Computed values

Crystal	Symmetry	Case	Method	Remark	Result	experiment
In2Ga2PSb3	P3m1, No. 156	-	PET-MAD-S 1.6 (machine-learned potential)	-	elastic constant C44 21.76 GPa; Poisson's ratio (Hill average) 0.272; Vickers hardness (empirical estimate) 4.019 GPa; longitudinal speed of sound in a polycrystal 3.971 km/s; transverse speed of sound in a polycrystal 2.223 km/s; elastic Debye temperature 238.4 K	-
Ti4RhCu3	P4mm	-	MACE-MPA-0 (machine-learned potential)	-	lowest optical phonon at the zone centre (negative if imaginary) 46.83 cm⁻¹	-
SrLiSb	P-6m2, No. 187	-	PET-OMat-S (machine-learned potential)	-	elastic constant C44 13.51 GPa; Poisson's ratio (Hill average) 0.226; longitudinal speed of sound in a polycrystal 3.774 km/s; transverse speed of sound in a polycrystal 2.247 km/s; elastic Debye temperature 240.8 K	-
YAgSn2S4	P2/m, No. 10	-2% strain applied along the [001] axis	PET-OMat-S (machine-learned potential)	-	volume 23.3 Å³/atom	-
In3Al3Sb2As4	P3m1, No. 156	-	r²SCAN	-	hole mass (harmonic mean over directions) 0.174 m_e	-
VFe2Cu	I-4m2, No. 119	-	GGA-PBEsol	doubtful	bulk modulus 201 GPa	-
TiNb2TaC4	Pmm2	-	PET-OMat-S (machine-learned potential)	-	energy of formation -0.67 eV/atom	-
Sr2ScNbO6	Fm-3m, No. 225	-	HSE	without LO-TO splitting	top optical phonon 874 cm-1	-
LaAuOS	Cmme, No. 67	-	r²SCAN	-	lowest optical phonon at the zone centre (negative if imaginary) 40.84 cm⁻¹; mean lattice thermal conductivity at 300 K 4.083 W/(m K); mean lattice thermal conductivity at 300 K with a single isotope of each element 4.087 W/(m K)	-
zinc-blende CdTe	F-43m, No. 216	+1.6% [110] uniaxial strain, lateral dimensions fixed	r²SCAN	without LO-TO splitting	top optical phonon 133 cm-1	unstrained CdTe (F-43m): highest zone-centre phonon 141 cm⁻¹ (Raman scattering)
ferroelectric LiNbO3	R3c	+1% biaxial strain in the (0001) plane	GGA-PBEsol	without LO-TO splitting	top optical phonon 874 cm-1	unstrained LiNbO3 (R-3): highest zone-centre phonon 738 cm⁻¹ (powder, Raman scattering)
PtCu2Sn2	P-6m2, No. 187	-	HSE03	-	calculated band gap 0.00 eV	-
AlLaAgIn	F-43m, No. 216	-	GGA-PBEsol	without LO-TO splitting	top optical phonon 157 cm-1	-
KMg4Sb3	P4/mmm, No. 123	external pressure of 2 GPa	rSCAN	-	volume 28.5 Å³/atom	-
Rb2Zn2OSe2	C2/m, No. 12	-	HSE	-	calculated band gap 2.95 eV	-
MgCd3	I4/mmm, No. 139	with the lattice vectors of MgAg3	r2SCAN+D3(BJ)	-	density of states within about 0.2 eV of the Fermi level 0.299 states/eV per atom; mean Fermi velocity 11.66 10⁵ m/s	-